Computed values

Q: What does hybrid DFT (HSE06) give for LuAuS₂ (R-3m, No. 166)?
A: The calculated bandgap energy is 2.82 eV.

Q: What does DD-r²SCANH give for CaB₂O₄ (Pbcn, No. 60)?
A: The calculated bandgap energy is 9.25 eV.

Q: What does DFT (r2SCAN) give for Ni₃Ge₂ (P-6m2, No. 187)?
A: The calculated bandgap energy is 0.00 eV.

Task: estimate the HSE06 with spin-orbit coupling result for LuHf₂Pt₃Sn₂Bi (I-4m2, No. 119).
Answer: calculated bandgap energy 0.61 eV

Q: What does hybrid DFT (HSE06) give for KMo₂O₄ (P-1, No. 2)?
A: The calculated bandgap energy is 1.28 eV.

Q: What does DFT (r2SCAN) give for Hf₂SbN (P6₃/mmc, No. 194)?
A: The calculated bandgap energy is 0.00 eV.

Q: What does hybrid DFT (HSE06) give for LiAgAu₂Ti₂O₆ (Ama2, No. 40)?
A: The calculated bandgap energy is 1.97 eV.

Q: What does hybrid DFT (HSE06) give for Sr-åkermanite (Sr₂MgSi₂O₇) (P-42₁m, No. 113)?
A: The calculated bandgap energy is 6.38 eV.
Measurements on Sr2MgSi2O7 (P-421m) find an optical gap of 7.0 eV (roughly, between 10 K and room temperature, from the excitation spectra of Eu²⁺).

Q: What does hybrid DFT (HSE06) give for MgTe (P4/nmm)?
A: The calculated bandgap energy is 2.58 eV.
When MgTe (F-43m) is measured, the band gap is 3.6 eV.

Task: estimate the hybrid DFT (HSE06) result for ordered SiTe₀.₅Se₁.₅ (P4₂nm, No. 102).
Answer: calculated bandgap energy 1.03 eV

Task: estimate the r²SCANh result for Pb₁₆PdZr₄Ti₁₁O₄₈ (Fmm2, No. 42).
Answer: calculated bandgap energy 2.32 eV

Q: What does DFT (r2SCAN) give for Zr12ZnAl3 (Im-3m)?
A: The calculated bandgap energy is 0.00 eV.

Q: What does hybrid DFT (HSE06) give for Dy2O2(CN2) (P-3m1) (remark: 4f levels left out)?
A: The calculated bandgap energy is 5.18 eV.

Task: estimate the hybrid DFT (HSE06) result for CaTe (P6₃/mmc, No. 194).
Answer: calculated bandgap energy 2.46 eV
Measurements on CaTe (Fm-3m) find an optical gap of 4.1 eV.

Task: estimate the hybrid DFT (HSE06) result for Na₃Y₄AgSe₄S₄ (C2/m, No. 12).
Answer: calculated bandgap energy 2.58 eV

Q: What does r²SCAN+rVV10 give for PbThCl6 (P-1) (no spin)?
A: The calculated bandgap energy is 4.27 eV.

Q: What does hybrid DFT (HSE06) give for antiperovskite Sr₃BiN?
A: The calculated bandgap energy is 0.94 eV.
Measurements on Sr3BiN (Pm-3m) find a band gap of 0.89 eV (powder, diffuse reflectance).

Task: estimate the hybrid DFT (HSE06) result for MgHfO₃ (Pnma, No. 62).
Answer: calculated bandgap energy 6.09 eV

Q: What does DFT (r2SCAN) give for Co₁₈Au₂₀Ge₃ (P3, No. 143)?
A: The calculated bandgap energy is 0.00 eV.

Task: estimate the hybrid DFT (HSE06) result for Cu2HgGeTe2S2 (Fmm2).
Answer: calculated bandgap energy 0.46 eV

Task: estimate the r²SCAN+rVV10 result for AgCdBeAlS₄ (I-4, No. 82).
Answer: calculated bandgap energy 2.55 eV

Task: estimate the hybrid DFT (HSE06) result for Mg2Mn2Ta2O9 (P-3c1).
Answer: calculated bandgap energy 4.39 eV

Q: What does hybrid DFT (HSE06) give for Ga₂Al₅IrO₁₂ (P-1, No. 2)?
A: The calculated bandgap energy is 3.49 eV.

Task: estimate the hybrid DFT (HSE06) result for CaSn₂N₂ (R-3m, No. 166).
Answer: calculated bandgap energy 1.87 eV